At the DFT-PBEsol level, LiCrS₂ (C2/m) (pressurized to 6 GPa) shows a net moment of 0.00 μB per atom.
According to DFT (r2SCAN), NpF₃ (P6₃/mmc) has an energy of formation of -4.07 eV per atom.
At the DFT-PBEsol level, SrCuMnGe2 (I-4m2) shows an orbital moment of the most magnetic element of 0.013 μB, a Poisson's ratio (Hill average) of 0.241, a longitudinal speed of sound in a polycrystal of 4.664 km/s, a transverse speed of sound in a polycrystal of 2.724 km/s and an elastic Debye temperature of 340.2 K.
At the r2SCAN+rVV10 level, SnMo2Se4Te2 (Cm) shows a mean distance from the Sn site to its 6 nearest neighbours of 2.870 Å.
According to rVV10, WMo₂SnSe₈ (P3m1) has a density of states within about 0.4 eV of the Fermi level of 0.248 states/eV per atom.
According to MACE-MPA-0 (machine-learned potential), CoAu₅Ga₂Bi₂ (P3m1) has a lowest optical phonon at the zone centre (negative if imaginary) of 18.04 cm⁻¹.
At the rev-vdW-DF2 level, Sn₂Zn₂SeTe₃ (P3m1) shows a calculated smallest direct gap of 0.516 eV.
According to HSEsol, HfMo₆P₄ (P6̄m2) has a calculated band gap of 0.00 eV.
At the DFT (r2SCAN) level, Mg6SeS2Te3 (P31m) (-0.5% biaxial strain in the (0001) plane) shows a mean electron mass of 0.25 electron masses.
According to rev-vdW-DF2, LuCuP₂Se₆ (P3̄1c) has a volume of 23.9 Å³ per atom.
According to SevenNet-0 (machine-learned potential), Ru3AlCo3 (R3m) (-2.4% uniaxial strain along [0001]) (remark: not the ground state) has an energy relative to the unstrained cell of 5.315 meV/atom and a uniaxial stress, positive in tension of -5.440 GPa.
According to DFT (r2SCAN), a sheet of TiCl₃ has a calculated band gap of 0.60 eV.
According to rMS-RPBEl, Sc₉Al₃O₂ (P3̄m1) (remark: doubtful: the average over energy may be far from the value at the Fermi level itself, and can even change the other way) has a density of states within about 0.4 eV of the Fermi level of 0.853 states/eV per atom.
According to r2SCAN+D3(BJ), BiN₂F₅ (Immm) (remark: doubtful) has a hole mass (harmonic mean over directions) of 7.182 m_e.
At the hybrid DFT (HSE06) level, Ca₄MgIn₃ (R3̄m) shows a density of states within about 0.2 eV of the Fermi level of 0.346 states/eV per atom.
At the CAM-B3LYP level, Mg6TiO8 (Fm-3m) (+2% uniaxial strain along [001]) (remark: without LO-TO splitting) shows a top optical phonon of 699 cm⁻¹.
According to GFN1-xTB (tight binding), RuCu₇ (Fm3̄m) has a lowest optical phonon at the zone centre (negative if imaginary) of 69.11 cm⁻¹.
At the r2SCAN+D3(BJ) level, ZrAs₂O₆F₂ (P3̄m1) (+2.4% uniaxial deformation along [0001], cell otherwise fixed) (remark: doubtful: it relaxed to a cell whose proportions differ from the given one's by over 8%) shows a calculated smallest direct gap of 4.448 eV.
At the SCAN level, Pt₁₀AlGaAs₂ (I4/mmm) (remark: doubtful: it includes the strain energy of another functional's geometry) shows an energy of formation of -0.54 eV per atom.
According to SCAN+rVV10, Nb₈Pt (Fmmm) has a volume of 17.2 Å³ per atom.
According to MS-B86bl, PtLi₇ (Fm3̄m) (+1% (001) biaxial strain) has an energy relative to the unstrained cell of 0.127 meV/atom and a mean in-plane stress, positive in tension of 0.322 GPa.
According to r2SCAN+rVV10, PoSe2 (C2/m) (remark: doubtful) has a mean electron mass of 0.17 electron masses.
At the hybrid DFT (HSE06) level, KTlO (C2/m) shows a lattice constant a of 13.05 Å, a lattice constant b of 3.641 Å, a lattice constant c of 6.324 Å, a density of 5.997 g/cm³, a mean distance to the nearest neighbour of 2.450 Å and a β of the conventional cell of 107.0 °. When KTlO (C2/m) is measured, a = 12.91, b = 3.625, c = 6.283 Å (on the paper's own axes).
According to hybrid DFT (HSE06), KRb₃Li₄Te₄ (I4mm) (-1% (001) biaxial strain) (remark: doubtful) has a hole mass (harmonic mean over directions) of 0.769 m_e.
At the r2SCAN-L level, ScAgV₂O₇ (C2) shows a volume of 13.8 Å³ per atom.
At the hybrid DFT (HSE06) level, Mg₂Y₂O₅ (P6₃/mmc) (constrained to the Mg₂Sc₂O₅ lattice) (remark: doubtful) shows a hole mass (harmonic mean over directions) of 1.924 m_e.
At the DFT (r2SCAN) level, CsBrF2 (P63/mmc) (remark: doubtful) shows a hole mass (harmonic mean over directions) of 3.532 m_e.
At the DFT-PBEsol level, Cs₄Mg₂Cd₂Sb₃P (Fmm2) (pressurized to 1.5 GPa) shows a calculated band gap of 0.27 eV.
According to PET-MAD-S 1.6 (machine-learned potential), K₄Na₂SbBi (P6̄m2) has an elastic constant C44 of 8.66 GPa, a Poisson's ratio (Hill average) of 0.200, a longitudinal speed of sound in a polycrystal of 3.047 km/s, a transverse speed of sound in a polycrystal of 1.866 km/s and an elastic Debye temperature of 181.2 K.
According to PET-OMAD-S (machine-learned potential), ordered PbSe₀.₅Te₀.₅ (Fd3̄m) has an energy of formation of -0.45 eV per atom.
According to DFT-PBEsol, InBi (P4/nmm) (+1.5% (100) biaxial strain) (remark: without LO-TO splitting) has a top optical phonon of 119 cm⁻¹.
According to rVV10, CsOsF₆ (R3̄m) (+1% uniaxial deformation along [11̄00], cell otherwise fixed) has a largest spin moment on one atom of 2.191 μB.